DFT results

InBiTe [Pnma]; r2SCANh; volume per atom 36.1 Å³ per atom
Sn$_{2}$Ca$_{3}$O$_{7}$ [Cmc2$_{1}$]; r2SCAN+rVV10; volume per atom 12.9 Å³ per atom
In3GaO6 [Ia-3]; DFT-HSE06; volume per atom 12.2 Å³ per atom
Zr$_{3}$O$_{3}$N$_{2}$ [Cmcm]; DFT-r2SCAN; volume per atom 14.3 Å³ per atom
CuDyOSe [P4/nmm]; DFT-r2SCAN; volume per atom 16.3 Å³ per atom
BiSnIn [Pnma]; DFT-PBEsol; volume per atom 28.6 Å³ per atom
Al$_{3}$RuHf$_{2}$ [P6$_{3}$/mmc]; DFT-r2SCAN; volume per atom 16.7 Å³ per atom
O'3-sodium nickelate; DFT-HSE06; volume per atom 9.8 Å³ per atom [experimental value: volume = 9.98 Å³/atom (diffraction)]
Y$_{3}$CSb [P4/mbm]; rev-vdW-DF2; volume per atom 22.8 Å³ per atom
CdSiP2 [I-42d]; DFT-HSE06; volume per atom 21.2 Å³ per atom
cesium hexafluoronickelate(IV) (Cs$_{2}$NiF$_{6}$) [Fm$\bar{3}$m]; DFT-r2SCAN; volume per atom 19.6 Å³ per atom
sodium triniobate (NaNb$_{3}$O$_{8}$) [Pmmn]; DFT-r2SCAN; volume per atom 14.2 Å³ per atom [experimental value: volume = 14.05 Å³/atom (diffraction)]